KNiO2 (P4/nmm) was studied in r²SCAN, where its ΔHf equals -1.16 eV per atom. Within HSE06, Li8Sb2O9 (P-1) is found to have a calculated band-gap energy of 4.26 eV. Within r²SCAN+rVV10, Sr2C6(CO3)F2 (Amm2) is found to have a cell volume per atom of 12.8 Å3/atom. PbIn2Se4 (Cccm) was studied in a Pourbaix diagram (r²SCAN+rVV10, with tabulated energies of ions and oxides), where its highest atomic fraction in aqueous or gaseous species (excluding O and H atoms) at pH 1 over the potential range −0.7 to 0.7 V equals 100 %, its V(O-containing solid products)/V(parent) at maximum ΔG_pbx over −0.7 to 0.7 V, pH 1 equals 0.0 and its max. ΔG_pbx (pH 1, −0.7 to 0.7 V) equals 0.78 eV per atom. Within r²SCAN, NaPt6Zn4In (I4/mmm) is found to have a magnetization M of 0.00 μB/atom. GdMnC2 (Amm2) was studied in r²SCAN, where its crystal density equals 7.50 g cm⁻³, its signed distance to the hull of all other phases (positive above) equals -32 meV atom⁻¹, its cohesion energy equals 5.95 eV per atom and its D(EF) equals 0.28 per eV per atom. CaNbVO6 (Cm) was studied in r²SCAN, where its calculated band-gap energy equals 2.92 eV. Within HSE06, HgTaI2Br5 (P1) is found to have a calculated minimum direct energy gap of 2.63 eV. Within r²SCAN+U+rVV10, cubic CsFeO2 is found to have a cell volume per atom of 19.2 Å3/atom. TlAuCl4 (C2/c) was studied in r²SCAN+rVV10, where its crystal density equals 5.56 g cm⁻³, its signed distance to the hull of all other phases (positive above) equals -43 meV atom⁻¹ and its cohesion energy equals 2.70 eV per atom. Within r²SCAN+rVV10, Ga2SeS2 (R3m) is found to have a cell volume per atom of 21.2 Å3/atom. Within r²SCAN, Fe(OH)Cl (Cmc2_1) is found to have a ΔHf of -1.12 eV per atom. Li2BaGa2 (I4/mmm) was studied in r²SCAN+rVV10, where its crystal density equals 4.08 g cm⁻³, its signed distance to the hull of all other phases (positive above) equals 44 meV atom⁻¹, its cohesion energy equals 2.65 eV per atom and its D(EF) equals 0.34 per eV per atom. Within r²SCAN+D4, LuOF (R-3m) is found to have a crystal density of 9.44 g cm⁻³ and a signed distance to the hull of all other phases (positive above) of 14 meV atom⁻¹. Within r²SCAN+D4 with independent particles and HSE06's gap, at 589 nm, ScTeI (Pmmn) (gap: HSE06, wavelength: 589, thickness: 500) is found to have an index of refraction at 589 nm of 3.25 and an optical anisotropy Δn (589 nm) of 0.685. BeGeN2 (Pmc2_1) was studied in r²SCAN, where its ΔHf equals -0.77 eV per atom. KBa2Zn2N3 (I4/mmm) was studied in r²SCAN, where its calculated minimum direct energy gap equals 1.01 eV. Within r²SCAN, CaNiSn (P4/nmm) is found to have a magnetization M of 0.00 μB/atom. Within r²SCAN+U, LiNi3AlO5 (C2/m) is found to have a cell volume per atom of 8.7 Å3/atom. Cu3BeI5 (C222) was studied in r²SCAN+rVV10, where its ΔHf equals -0.32 eV per atom. FeMo(SO4)3 (R-3) was studied in HSE06, where its cell volume per atom equals 13.6 Å3/atom. BaMn4As3 (P4/mmm) was studied in r²SCAN, where its crystal density equals 5.72 g cm⁻³, its cohesion energy equals 3.66 eV per atom and its D(EF) equals 0.25 per eV per atom. Within r²SCAN, CuBeGeO4 (Pccm) is found to have a maximum magnetic moment on an individual atom of 0.66 Bohr magnetons, a magnetic polarization J of 0.00 T and an energy of the lowest non-ferromagnetic order relative to the ferromagnetic state of -20.7 meV per magnetic atom. Mn2RuPd9 (P-3m1) was studied in r²SCAN, where its crystal density equals 10.86 g cm⁻³, its signed distance to the hull of all other phases (positive above) equals 54 meV atom⁻¹, its cohesion energy equals 4.34 eV per atom and its D(EF) equals 0.67 per eV per atom. KNaSO4 (P31c) was studied in HSE06, where its calculated minimum direct energy gap equals 6.52 eV. Within PBE, rock-salt NaBr (Fm-3m) is found to have a magnetization M of 0.00 μB/atom. Within r²SCAN+rVV10, NaAgIn2Te4 (I-4) is found to have a Debye sound velocity of 1.39 km/s, a longitudinal sound velocity along the fastest direction of 3.06 km/s, a minimum acoustic velocity v_min over all propagation directions of 0.98 km/s, a polycrystalline acoustic impedance of 15.0 MRayl and a Cahill's glass limit of the phonon thermal conductivity at room temperature of 0.27 W m⁻¹ K⁻¹. Within r²SCAN+rVV10, MnTh2N2 (I4/mmm) (spin-paired calculation) is found to have a calculated band-gap energy of 0.00 eV. Within r²SCAN, YB6 (Pm-3m) is found to have a shear modulus of elasticity of 86.3 GPa and a Young modulus of 223 GPa. Measurements on it find a Young's modulus of 383 GPa. Within r²SCANh, ordered Hg0.5Cd0.5O (R-3m) is found to have a cell volume per atom of 16.3 Å3/atom. Experiment gives Hg0.5Cd0.5O (C2/m) a volume of 15.04 Å³/atom (diffraction). LaAsSe (Pnma) was studied in PBE, where its cell volume per atom equals 25.8 Å3/atom. Within HSE06, LiCu3S2 (C2/m) is found to have a calculated minimum direct energy gap of 1.41 eV.